Simulation summary

| crystal | space group | system | theory | remark | average volume per atom [Å³ per atom] | experiment |
|---|---|---|---|---|---|---|
| NbRhCu | I4mm | - | PET-OMat-S (machine-learned potential) | - | 14.9 | - |
| In2BiS | R-3m | - | OFR2 | doubtful: it relaxed to a cell whose proportions differ from the given one's by over 8% | 25.8 | - |
| TaNb3Ni2 | Fmm2, #42 | - | SevenNet-l3i5 (machine-learned potential) | - | 15.8 | - |
| Co7Ge | Fm-3m | - | r2SCAN | - | 11.2 | - |
| CsAg2F3 | Immm, #71 | - | r²SCAN+D3(BJ)-ATM+SOC | - | 18.7 | - |
| HfRu2In | P4/mmm, #123 | - | HSE06 | - | 16.4 | - |
| Rb2ZrClBr5 | I4mm, #107 | - | PBEsol | - | 32.6 | - |
| Fe2PtPd | Cmmm | - | HSE06 | - | 14.2 | - |
| WRh3 | P63/mmc, #194 | - | HISS | - | 13.7 | volume = 14.00 Å³/atom (diffraction) |
| Sr3InO | Pm-3m, #221 | under biaxial strain of +1% in the (001) plane | AM05 | - | 27.9 | - |
| V3Al | Pm-3n | - | PET-OMat-S (machine-learned potential) | - | 13.9 | - |
| TiCl2 (titanium(II) chloride) | R3m, #160 | - | optB88-vdW | - | 19.3 | - |
| BeMgGe2As4 | I-42m, #121 | - | HSE06 | - | 22.0 | - |
| MgCd4Se3Te2 | R3m, #160 | - | PET-MAD-S 1.6 (machine-learned potential) | - | 30.9 | - |
| Sc4Au3In | R-3m, #166 | under biaxial strain of -2% in the (10-10) plane | PBEsol | - | 19.2 | - |
| Mn2CoSn | F-43m, #216 | - | MS-PBEl | - | 14.7 | - |
| Cd3Zn2Se3STe | Cm, #8 | +2% uniaxial deformation along [010] | Stillinger-Weber (force field) | - | 26.3 | - |
| CdZnAl3InO8 | Cm | - | LDA | - | 10.6 | - |
| Ti2Pt2S3Se5 | Pm | +0.75% uniaxial strain along [001] | rVV10 | - | 21.6 | - |
| Cd2Zn3O5 | R3m, #160 | - | r2SCAN | - | 13.4 | - |
| NaAgLiSb | P63mc | -0.5% biaxial strain in the (0001) plane | r2SCAN | - | 21.8 | - |
| Zn2Pb2BiAsSb2 | P1, #1 | - | SG4 | - | 31.2 | - |
| Mn3Co | Pm-3m, #221 | - | LDA | doubtful | 9.9 | - |
| Ba2Ca2Au4AsP3 | Cm, #8 | - | r2SCAN | - | 23.6 | - |
| Ta3Nb3As3Sb2P | C2 | - | vdW-DF2 | - | 20.2 | - |
| BiAsSe | C2/m, #12 | pressure: 1 GPa | BEEF-vdW | - | 28.7 | - |
| Zr2CSb | P63/mmc, #194 | - | TM | - | 17.6 | - |
| Ta2Nb | I4/mmm, #139 | - | r2SCAN | - | 18.1 | - |
| Sn2PtS3Se3 | P3m1, #156 | +2.4% uniaxial deformation along [0001] | r²SCAN+rVV10 | - | 23.5 | - |
| MnPtNi4 | Cmmm, #65 | +0.75% uniaxial deformation along [100] | SevenNet-l3i5 (machine-learned potential) | - | 12.0 | - |
| Mo3Ag | P2/m, #10 | - | r²SCAN+SOC | - | 16.0 | - |
| C54 RuAl2 | - | under biaxial strain of +1% in the (100) plane | MACE-MPA-0 (machine-learned potential) | - | 14.0 | - |